crystal & space group & method & result & measured \\
\hline
rhombohedral bismuth triiodide & R-3, rhombohedral & HSE06+D3 & volume 40 Å³/atom & volume 42.23 Å³/atom (diffraction) \\
AgAlSiTe$_4$ & I-4, tetragonal & r²SCAN+rVV10 & volume 30 Å³/atom & - \\
TaI2Br2 & Immm & r2SCAN meta-GGA & calculated Kane energy at the minimum direct band gap 0.03 eV; calculated absorption onset offset E$_{onset}$ − E$_g$ 0.62 eV & - \\
Li$_2$AuSn & F-43m, cubic & DFT (PBEsol) & mass per unit volume 8.20 g/cm3; DOS at E$_F$ 0.25 per eV per atom & - \\
LuOF (lutetium oxyfluoride) & R-3m, rhombohedral & optB86b-vdW & net magnetic moment μ 0.0 Bohr magnetons per atom & - \\
antifluorite Be2B & Fm-3m & r2SCAN meta-GGA & lowest principal plasma energy 9.21 eV; flat-surface solar absorptance 5 %; plasmonic FOM (−Re ε/Im ε) at 633 nm 9.87; reflectance R at λ = 633 nm 96 %; reflectance contrast between polarisations at 633 nm 0 points; ratio of the second-largest to the largest principal plasma energy 1 & - \\
Mo$_4$S$_8$I & P2/m, monoclinic & r²SCAN+rVV10 & net magnetic moment μ 0.0 Bohr magnetons per atom & - \\
Sc$_2$Se$_3$ (scandium(III) selenide) & Fddd, orthorhombic & HSE06 hybrid DFT & calculated energy band gap 1.5 eV & band gap 2.13 eV \\
Be3Ti2N4 & P-6m2 & r²SCAN+rVV10 & volume 8 Å³/atom & - \\
YOCl (yttrium oxychloride) & R-3m, rhombohedral & r2SCAN meta-GGA & effective mass of electrons 1.31 m0 & - \\
RbKSiO$_3$ & P2$_1$, monoclinic & r2SCAN meta-GGA & bulk modulus B$_0$ 47 GPa & - \\
CdSb$_2$S$_3$Br$_2$ & C2/m, monoclinic & r²SCAN+D4 & volume 27 Å³/atom & - \\